Computed values

ScAlNAs (space group R3m); r2SCAN; volume 17.9 Å³ per atom
inverse perovskite OSnSr3, +0.8% uniaxial strain along [001]; SCAN; volume 27.3 Å³ per atom
PtRhSi (space group F-43m); SCAN; volume 14.4 Å³ per atom
Ge3Si6Sn (space group I-4m2), -1% uniaxial strain along [110]; GFN1-xTB (tight binding); volume 23.4 Å³ per atom
GaHf2N (space group R3m); HSE06; volume 15.5 Å³ per atom
CsF4Ga (space group P4/mmm); PET-MAD-S 1.6+D3(BJ) (machine-learned potential); volume 16.0 Å³ per atom
Ru3Si4W (space group R3); optB88-vdW; volume 13.8 Å³ per atom
Al2AsGa2Sb3 (space group P3m1); r2SCAN; volume 27.7 Å³ per atom
AgAl3Cu2Sc2Zr (space group Amm2); r2SCAN; volume 17.3 Å³ per atom
AlGaSe5 (space group I-4); LDA+SOC; volume 23.0 Å³ per atom
As4In2Sr3 (space group C2/m); PBEsol; volume 29.4 Å³ per atom
MgHg3RhNi (space group C2/m); r2SCAN; volume 20.0 Å³ per atom
HfZrO4 (space group Cmmm), +0.5% biaxial strain in the (100) plane; r2SCAN-L; volume 12.8 Å³ per atom
LiBa4B3N6 (space group Im-3m); SOGGA11-X; volume 17.7 Å³ per atom
BeMn3Se4 (space group R3m); r2SCAN (remark: not the ground state); volume 23.6 Å³ per atom
AlZn3 (space group R-3m), +1.5% biaxial strain in the (0001) plane; r2SCAN-L; volume 15.2 Å³ per atom
O6PbRuSc2 (space group R3), +1% biaxial strain in the (0001) plane; r2SCAN+rVV10; volume 12.7 Å³ per atom
Mg4NiRh (space group I422); HSE12s; volume 17.6 Å³ per atom
NbRu2Ti (space group Fm-3m); r2SCAN-L; volume 15.3 Å³ per atom
KRhSSe (space group R3m); PET-MAD-S 1.6 (machine-learned potential); volume 21.5 Å³ per atom
BaSrBiBr (space group R-3m); r2SCAN; volume 42.5 Å³ per atom
LaNiPdZn (space group R3m); HSE12s; volume 19.5 Å³ per atom
D03 AlFe3, +3.6% biaxial strain in the (111) plane; LAK; volume 13.6 Å³ per atom
B20 GeRu (space group P2_13); WC; volume 14.3 Å³ per atom
CdMgSc2 (space group Fm-3m); TPSS; volume 22.1 Å³ per atom
Ir3Ru (space group Cmmm); LDA; volume 13.6 Å³ per atom
Ag2Au2Mg2ScZr (space group P-4m2); PET-OMat-S (machine-learned potential); volume 19.0 Å³ per atom
Ca4S6ScY (space group C2/m); MACE-MPA-0 (machine-learned potential); volume 21.8 Å³ per atom
rhombohedral perovskite CuLaO3, -1.2% uniaxial strain along [11-20]; r2SCAN; volume 11.4 Å³ per atom [observed: unstrained CuLaO3 (R-3c): volume = 11.54 Å³/atom (diffraction)]
AsB2Ga4N4P (space group Cm); PBEsol; volume 11.8 Å³ per atom
Ga2LaNi2 (space group I4/mmm); r2SCAN+rVV10; volume 17.4 Å³ per atom
AlAs4GaMgSn (space group I-4), at 4 GPa; MACE-MPA-0 (machine-learned potential); volume 24.5 Å³ per atom